{"compound": "GaAlS₂Se", "space_group": "Cc", "method": "PET-OMat-S (machine-learned potential)", "aggregate shear-wave velocity VS [km/s]": 2.455, "Debye temperature derived from elastic moduli [K]": 274.5}
{"compound": "Sr2SeBr2", "system": "sheet", "method": "PBEsol", "CBM depth below vacuum [eV]": 3.32}
{"compound": "In₂Pd₄Ti₃", "space_group": "P-3m1", "system": "(10-10) face, 11.5 Å film", "method": "r²SCAN", "mean nearest-neighbor separation [Å]": 2.670, "extent of the slab's atomic coordinates along the surface normal [Å]": 10.35, "minimum nearest-neighbour distance [Å]": 2.591}
{"compound": "InRh₂Zr₂", "space_group": "P4/mbm", "method": "PET-OMat-S (machine-learned potential)", "compression modulus [GPa]": 140}
{"compound": "Sn₄Co", "space_group": "I4₁/acd", "method": "r²SCAN", "average DOS within approximately ±0.4 eV of the Fermi level [states/eV per atom]": 0.428}
{"compound": "In₂Te₅ (diindium pentatelluride)", "space_group": "C2/m", "system": "2D form, 2 layers", "method": "HSE06+D3", "CBM depth below vacuum [eV]": 3.78}
{"compound": "Cd4ZnHg3Se4Te4", "space_group": "Cm", "method": "Stillinger-Weber (force field)", "aggregate shear-wave velocity VS [km/s]": 1.712, "Debye temperature derived from elastic moduli [K]": 183.4}
{"compound": "Ag₂K₃F₇", "space_group": "Ccce", "method": "PBEsol", "cell parameter a [Å]": 6.113, "cell length b [Å]": 21.56, "unit cell dimension c [Å]": 6.113, "measured": "a = 6.34, b = 20.812, c = 6.213 Å (293 K, diffraction, on the paper's own axes)"}
{"compound": "LuSF", "space_group": "R-3m", "system": "(11-20) face, 7.8 Å film", "method": "PBEsol", "CBM depth below vacuum [eV]": 3.01}
{"compound": "NiTiGe half-Heusler", "method": "r²SCAN", "polycrystalline P-wave velocity [km/s]": 6.521, "aggregate shear-wave velocity VS [km/s]": 3.745, "Debye temperature derived from elastic moduli [K]": 504.7}
{"compound": "Pt5Cu", "space_group": "C2/m", "system": "(110) surface, 10.7 Å film", "method": "HSEsol", "workfunction [eV]": 5.25}
{"compound": "AlNi₂Nb", "space_group": "P4/mmm", "method": "HSEsol", "average DOS within approximately ±0.4 eV of the Fermi level [states/eV per atom]": 0.465}
{"compound": "Fe₃Ge₂", "space_group": "R-3m", "method": "vdW-DF-cx", "remark": "doubtful: it includes the strain energy of another functional's geometry", "ΔEf [eV per atom]": -0.10}
{"compound": "MgTiIrAl", "space_group": "F-43m", "system": "(110) surface, 17.5 Å film", "method": "r²SCAN", "surface energy γ [J/m^2]": 1.93}
{"compound": "Ga₃Y₇N₂", "space_group": "P2/m", "system": "In incorporated on the Ga sublattice (In_Ga) (12-fold site), 1 in 6", "method": "HISS", "average DOS within approximately ±0.4 eV of the Fermi level [states/eV per atom]": 0.284}
{"compound": "TiGeO₄", "space_group": "C2/m", "system": "(110) face, 10.5 Å film", "method": "r²SCAN", "valence band maximum below the vacuum level [eV]": 7.82}
{"compound": "ScZrNi2", "space_group": "Fm-3m", "method": "SevenNet-l3i5 (machine-learned potential)", "G_Hill [GPa]": 29.73, "VRH Young's modulus [GPa]": 82.38, "elastic constant C11 [GPa]": 167.0, "elastic constant C12 [GPa]": 96.62, "elastic constant C44 [GPa]": 26.56, "ν_VRH": 0.386}
{"compound": "RaMg2S3", "space_group": "Immm", "method": "PBEsol", "harmonic average of the effective mass of holes over crystal directions [m_e]": 0.466, "G_Hill [GPa]": 31.87, "VRH Young's modulus [GPa]": 80.65, "ν_VRH": 0.265, "polycrystalline P-wave velocity [km/s]": 4.759}
{"compound": "Mn₄UP₂", "space_group": "P4₂/mnm", "method": "MS-PBEl", "average DOS within approximately ±0.4 eV of the Fermi level [states/eV per atom]": 1.382}
{"compound": "Al₆Ir₅", "space_group": "Immm", "system": "(001) face, 19.0 Å film", "method": "r²SCAN", "theoretical Eg [eV]": 0.00}
{"compound": "V₆NbTa₃Si₆", "space_group": "Amm2", "system": "Sn incorporated on the Ta sublattice (Sn_Ta) (next to 5 Si, 2 Ta and 8 V), 1 in 6", "method": "r²SCAN+SOC", "average DOS within approximately ±0.4 eV of the Fermi level [states/eV per atom]": 0.687}
{"compound": "Ba8La", "space_group": "I4/mmm", "system": "(100) surface, 19.0 Å film", "method": "r²SCAN+SOC", "workfunction [eV]": 2.37}
{"compound": "Ag₃Au₄La₂", "space_group": "Fmmm", "system": "(001) face, 21.7 Å film", "method": "r²SCAN+SOC", "remark": "doubtful: it includes the strain energy of another functional's geometry", "surface energy γ [J/m^2]": 0.88}
{"compound": "Al₂In₅P₄Sb₃", "space_group": "Cm", "system": "neutral antisite Sb on the In sublattice (Sb_In) (site 1 of 5), 42-atom cell", "method": "HSE06", "theoretical largest energy gap near the Fermi level [eV]": 0.222, "theoretical E_LUMO − E_HOMO [eV]": 0.222}
{"compound": "In4Ga2N5As", "space_group": "P1", "system": "neutral N vacancy (site 4 of 5), 24-atom cell", "method": "r²SCAN", "mean radial displacement of the defect's first coordination shell (positive outward) [Å]": -0.103, "maximum host-atom displacement [Å]": 0.215}
{"compound": "TiZrHf₄N₄O₆", "space_group": "Cm", "method": "r²SCAN", "theoretical Eg [eV]": 2.54}
{"compound": "Pb3Sn2HgTe6", "space_group": "Pm", "method": "r²SCAN", "average DOS within approximately ±0.4 eV of the Fermi level [states/eV per atom]": 0.152}
{"compound": "PbGe₅Se₆", "space_group": "P-62m", "method": "HSE06", "average DOS within approximately ±0.4 eV of the Fermi level [states/eV per atom]": 0.086}
{"compound": "Zn₄Au₃PdBa₂", "space_group": "P-4m2", "system": "neutral Au vacancy (V_Au) (5-fold site), 30-atom cell", "method": "r²SCAN", "average DOS within approximately ±0.4 eV of the Fermi level [states/eV per atom]": 0.422}
{"compound": "HfTe", "system": "(11-20) slab, about 7 Å thick, with Se for the outermost Te", "method": "HSE06", "remark": "doubtful: this k-mesh is coarse for a metal", "valence band maximum below the vacuum level [eV]": 3.58}
{"compound": "ilmenite TiSnO₃", "system": "2D form, 1 layer", "method": "r²SCAN+rVV10", "mean nearest-neighbor separation [Å]": 1.982, "separation of the outermost nuclei along the surface normal [Å]": 4.401, "cell parameter a [Å]": 5.056}
{"compound": "Ga₂Au₂Ba", "space_group": "I4/mmm", "method": "HSE06", "average DOS within approximately ±0.2 eV of the Fermi level [states/eV per atom]": 0.476}